formula	space group	case	theory	remark	result	experiment
Nb₂TaC₂	#127	-	PBEsol	-	C33 444.0 GPa; C44 148.6 GPa; highest Γ-point phonon frequency of the simulation cell 551.6 cm⁻¹; ΔE_mix vs. P4/mbm Nb₃C₂ and P4/mbm Ta₃C₂ -6.241 meV/atom; Poisson's ratio (Hill) 0.276; aggregate compressional wave velocity VP 6.662 km s⁻¹	-
ZrSrO₃	#12	-	SCAN+rVV10	-	volume per atom 15.2 Å^3/atom	ZrSrO3 (Pnma): volume = 13.79 Å³/atom (diffraction)
CdZnCa₂Ba₂S₆	#38	-	DD-r2SCANH+SOC	-	calculated bandgap energy 3.85 eV	-
Zn₃SeTe₂	#44	-	Stillinger-Weber (force field)	without LO-TO splitting	highest phonon wavenumber at q = 0 (without LO–TO splitting) 311 cm⁻¹	-
diamond cubic Sn	-	biaxial ε∥ = -1%, (110) plane	HSE06	-	softest optical mode frequency at q = 0 (negative if unstable) 197.4 cm⁻¹	-
Ru3Zn	P-6m2	-	MACE-MPA-0 (machine-learned potential)	-	VRH shear modulus G 122.6 GPa; Hill-averaged Young's modulus 315.9 GPa; C11 444.3 GPa; C12 152.3 GPa; C13 157.1 GPa; C33 414.7 GPa	-
NbAs₂	#12	biaxial ε∥ = +1%, (001) plane	r²SCAN	-	a-axis lattice constant 9.467 angstrom; lattice parameter b 3.452 angstrom; c lattice constant 7.831 angstrom; crystallographic density Dx 7.270 g/cm3; mean distance to the closest neighbouring atom 2.623 angstrom; shortest center-to-vertex distance in the As coordination polyhedron 2.461 angstrom	NbAs2 (C2/m): a = 9.356, b = 3.382, c = 7.797 Å (powder XRD, on the paper's own axes); unstrained NbAs2 (monoclinic, C2/m): density = 7.41 g/cm³
Ga₂Al₂InAs₅	#44	-	PET-MAD-S 1.6 (machine-learned potential)	-	volume per atom 23.9 Å^3/atom	-
Hg₃SSe₂	#156	at the lattice parameters of Cd₃SSe₂	revM11	-	calculated bandgap energy 4.06 eV	-
Ru3ZnSiGe	I4/mmm	-	PET-OMat-S (machine-learned potential)	-	volume per atom 13.5 Å^3/atom	-
AlScY₂S₆	#146	-	MACE-MPA-0+D3(BJ) (machine-learned potential)	-	VRH shear modulus G 29.64 GPa; Hill-averaged Young's modulus 79.23 GPa; C11 132.2 GPa; C12 79.42 GPa; C13 57.97 GPa; C33 93.42 GPa	-
Y₄AsBi₂Sb	#65	-	r²SCAN	-	crystallographic density Dx 6.847 g/cm3; mean distance to the closest neighbouring atom 3.050 angstrom; a-axis lattice constant 8.747 angstrom; lattice parameter b 12.35 angstrom; c lattice constant 4.356 angstrom; mean separation ⟨d⟩ between antimony and its 6 closest neighbors 3.159 angstrom	-
AuNi₄	#12	-	r²SCAN	-	softest optical mode frequency at q = 0 (negative if unstable) 54.24 cm⁻¹	-
Al₂TeSe	#187	-	r2SCAN+D4	-	volume per atom 28.2 Å^3/atom	-
Al₂IrMo₃Ta₂	#99	-	PBEsol	-	ΔHf -0.22 eV per atom	-
ZnBeSeTe	#25	-	PBEsol	-	volume per atom 22.2 Å^3/atom	-